Calculated properties

According to HSE06, Ge₄Zn₂O₄Br₃Cl (#1) (at 4 GPa) has a computed E_gap of 3.0 eV.
At the HSE06 level, Pb₃Ta₃C₄Ge₂ (#25) shows a computed E_gap of 0.0 eV.
At the r2SCAN+D3(BJ) level, B₂Br₃I₃ (#174) (at 3 GPa) shows a computed E_gap of 2.6 eV.
At the PBEsol+DMFT level, Mg₃HfTi₂Ag₆ intermetallic (#65) (-2% uniaxial strain along [100]) shows a computed E_gap of 0.0 eV.
At the r2SCAN level, Nb₇Mo intermetallic (#123) (+0.75% biaxial strain in the (110) plane) shows a computed E_gap of 0.0 eV.
At the HSE06 level, GeSb₃ (#166) (on the lattice of SnSb3) shows a computed E_gap of 0.0 eV.
At the PBEsol level, Pd₆AuCu intermetallic (#123) (+2.4% uniaxial strain along [001], other dimensions held) shows a computed E_gap of 0.0 eV.
According to HSE06, lanthanum tin oxide (La₂SnO) (#129) has a computed E_gap of 0.0 eV.
At the HSE06 level, strontium iridium phosphide (SrIr₄P₃) (#123) shows a computed E_gap of 0.0 eV.
According to LDA, Y₃TaCo₈ intermetallic (#160) has a computed E_gap of 0.0 eV.
At the rMS-RPBEl level, Mg₃GaSn₄ intermetallic (#47) shows a computed E_gap of 0.0 eV.
According to AM05, CaSrRb₂AsP (#6) (+3% uniaxial strain along [100]) has a computed E_gap of 1.1 eV.
According to HSE06, beta-NiC₂O₄ has a computed E_gap of 4.5 eV.
At the LDA (VWN) level, cinnabar CdTe (#152) (+4.5% shear strain between [11-20] and [1-100]) shows a computed E_gap of 0.0 eV. In the lab, unstrained CdTe (zincblende, F-43m) shows a band gap of 1.43 eV (298 K).
At the rev-vdW-DF2 level, SnSi₄C₃Ge₂ (#44) (-1% biaxial strain in the (100) plane) shows a computed E_gap of 0.0 eV.
According to PBEsol, lead tin oxide (PbSnO₃) (#62) (at 6 GPa) has a computed E_gap of 1.8 eV. Experiment gives PbSnO3 (Fd-3m) at ambient pressure a band gap of 2.8 eV (powder, UV-vis diffuse reflectance).
According to HSE06, titanium tungsten chromium nitride (TiW₂CrN₄) (#156) (P3m1 order with 9% unlike pairs) has a computed E_gap of 0.0 eV.
According to AM05, Cd₂Pb₃S₄Se (#160) has a computed E_gap of 0.5 eV.
According to MS-B86bl, Al₄N₂AsSb (#115) has a computed E_gap of 0.0 eV.
At the DD-r2SCANH level, LiRbTeBr₄Cl₂ (#5) (on the lattice of CsLiTeBr4Cl2) shows a computed E_gap of 4.5 eV.
According to HSE06+D3(BJ), tantalum palladium sulfide (Ta₂PdS₆) (#12) (+1.5% biaxial strain in the (001) plane) has a computed E_gap of 0.4 eV. In the lab, Ta2PdS6 (C2/m) shows a band gap of 0.82 eV (nanostructure, 3 layers).
According to Hartree-Fock, Mg3ZnSeS2Te (Pmm2) (Pmm2 order with 57% unlike pairs) has a computed E_gap of 7.9 eV.
At the LDA level, C₆H₅BrN₂ (#2) (at 1 GPa) shows a computed E_gap of 1.9 eV.
At the r2SCAN level, Ti₂YS₄I (#123) (-2% biaxial strain in the (001) plane) shows a computed E_gap of 0.0 eV.
At the HISS level, MnGa₄ intermetallic (#229) (+4.5% shear strain between [110] and [001]) (remark: not the ground state) shows a computed E_gap of 0.0 eV. When unstrained MnGa4 (Im-3m) is measured, the band gap is 0 eV (a metal, no gap).
According to HISS, Dy2CuGa (P4/mmm) (-2.25% uniaxial strain along [001]) (remark: not the ground state) has a computed E_gap of 0.0 eV.
At the HSE06 level, Zn₇Se₅Te₂ (#160) shows a computed E_gap of 1.5 eV.
At the B1WC level, beryllium selenide (BeSe) (#164) shows a computed E_gap of 3.8 eV. Measurements on BeSe (adamantine, F-43m) find a band gap of 4.3 eV (300 K).
According to PBEsol, AuCs₅O₂S (#123) has a computed E_gap of 1.3 eV.
According to HSE06, Mo₂Sr₂NO₅ (#123) has a computed E_gap of 0.0 eV.
At the LDA level, Ta₄HfC₃N (#8) (+0.5% uniaxial strain along [100]) shows a computed E_gap of 0.0 eV.
According to HSEsol, SbBSe (#166) has a computed E_gap of 0.0 eV.